Calculated properties

Within PET-OMAD-S+D3(BJ) (machine-learned potential), ScSbSe2Te (R3m, no. 160) is found to have a Voigt–Reuss–Hill shear modulus of 29.22 GPa, a Young's modulus (Voigt–Reuss–Hill average) of 71.66 GPa, a second-order elastic constant C11 of 89.00 GPa, a second-order elastic constant C12 of 24.56 GPa, a second-order elastic constant C13 of 25.55 GPa and a second-order elastic constant C33 of 66.29 GPa. Within PET-OMAD-S (machine-learned potential), zinc-blende SnC (F-43m) is found to have an empirically predicted hardness HV of 12.14 GPa, a longitudinal sound speed in the polycrystalline material of 5.877 km/s, an isotropic aggregate VS of 3.436 km/s and a θD from elastic constants of 450.7 K. Within PET-OMAD-S (machine-learned potential), molybdenum mononitride (P63/mmc, no. 194) (+2% biaxial strain in the (0001) plane, other dimensions held) is found to have a strain-induced change in total energy of 17.39 meV atom⁻¹ and a mean in-plane normal stress in the tension-positive convention of 13.61 GPa. A free-standing 2D crystal of cadmium difluoride (+0.8% uniaxial strain along a shortest lattice vector) was studied in HSEsol, where its ionization potential equals 10.4 eV. Within WC, layered alpha-lithium aluminium oxide (+1% biaxial strain in the (0001) plane) is found to have an average volume per atom of 8 Å³/atom. Experiment gives unstrained LiAlO2 (P41212) a volume of 10.52 Å³/atom (diffraction). MoGeC2 (P3m1, no. 156) was studied in PET-OMAD-S (machine-learned potential), where its bulk modulus B equals 200 GPa. Within DFT-PBE, HfZr2N3 (P2/m, no. 10) is found to have an a-axis lattice constant of 5.614 Å, a unit-cell parameter b of 3.233 Å, a cell parameter along the c axis of 7.939 Å, a density of 9.287 g/cm³, an avg. NN distance rNN of 2.274 Å and an interaxial angle β in the conventional cell of 90.09 degrees. ordered Ge0.9Sn0.1 (Imm2, no. 44) was studied in DFT-PBEsol (remark: doubtful), where its density of states within about 0.2 eV of the Fermi energy equals 0.030 states/eV per atom. ordered CdSe0.25Te0.75 (Pmm2, no. 25) was studied in DFT (LDA), where its Voigt–Reuss–Hill shear modulus equals 15.45 GPa, its Young's modulus (Voigt–Reuss–Hill average) equals 41.82 GPa, its Poisson's ratio from the Hill-averaged bulk and shear moduli equals 0.353, its longitudinal sound speed in the polycrystalline material equals 3.393 km/s and its isotropic aggregate VS equals 1.615 km/s. A free-standing 2D crystal of HfNbSeSTe2 (+2.4% uniaxial strain in its plane, at right angles to a shortest lattice vector) was studied in DFT-PBEsol (remark: doubtful), where its density of states within about 0.2 eV of the Fermi energy equals 0.629 states/eV per atom. Within DFT-PBE, PdNi7Si8 (Pm) is found to have an average volume per atom of 13 Å³/atom. Within PET-OMat-S (machine-learned potential), La2RuAlO6 (P4/mmm, no. 123) is found to have an average volume per atom of 12 Å³/atom. YAl3N4 (C2/m, no. 12) was studied in DFT-PBE, where its average volume per atom equals 10 Å³/atom. ordered Ta0.5Nb0.5C (R-3m, no. 166) (at 6 GPa) was studied in DFT-PBEsol, where its lowest zone-center optical phonon frequency (negative if imaginary) equals 116.9 cm-1. Within SevenNet-l3i5 (machine-learned potential), Hf3Mo2CrN6 (P3m1, no. 156) (+1% uniaxial strain along [11-20]) (remark: not the ground state) is found to have an average volume per atom of 11 Å³/atom. Within MACE-MPA-0 (machine-learned potential), ZnIn2GeO6 (P-6m2, no. 187) is found to have a bulk modulus B of 113 GPa. Within DFT-PBE, Ga5P2Bi3 (Imm2, no. 44) is found to have an average volume per atom of 28 Å³/atom. PtNi3Cu2Al4 (P3m1) was studied in PET-OMat-S (machine-learned potential), where its average volume per atom equals 14 Å³/atom. Within PBE+D3(BJ), CuAsCl4 (C2/m, no. 12) (remark: doubtful) is found to have an orientationally averaged effective hole mass (harmonic average) of 2.162 mₑ. SnTaSeTe3 (P3m1, no. 156) was studied in vdW-DF2, where its density of states within about 0.2 eV of the Fermi energy equals 1.016 states/eV per atom. Within GFN1-xTB (tight binding), TiMoSe4 (P-6m2, no. 187) (+0.75% uniaxial strain along [0001]) (remark: doubtful: it relaxed to a cell whose proportions differ from the given one's by over 8%) is found to have a density of states within about 0.2 eV of the Fermi energy of 0.344 states/eV per atom, a strain-induced change in total energy of 0.150 meV atom⁻¹ and a uniaxial stress (+ tensile, − compressive) of 0.516 GPa. C15 Laves phase BaPd2 (Fd-3m, no. 227) (+2.4% biaxial strain in the (001) plane) was studied in TPSS (remark: doubtful), where its density of states within about 0.2 eV of the Fermi energy equals 0.219 states/eV per atom. Within DFT-PBE, silver tetraiodobismuthate (Imma, no. 74) (+1.5% shear strain between [100] and [001]) is found to have a strain-induced change in total energy of 0.115 meV atom⁻¹ and a shearing stress of 0.058 GPa. Within DFT-r2SCAN, InAlO3 (R32, no. 155) (-0.5% biaxial strain in the (0001) plane) is found to have a calculated band gap of 3.3 eV.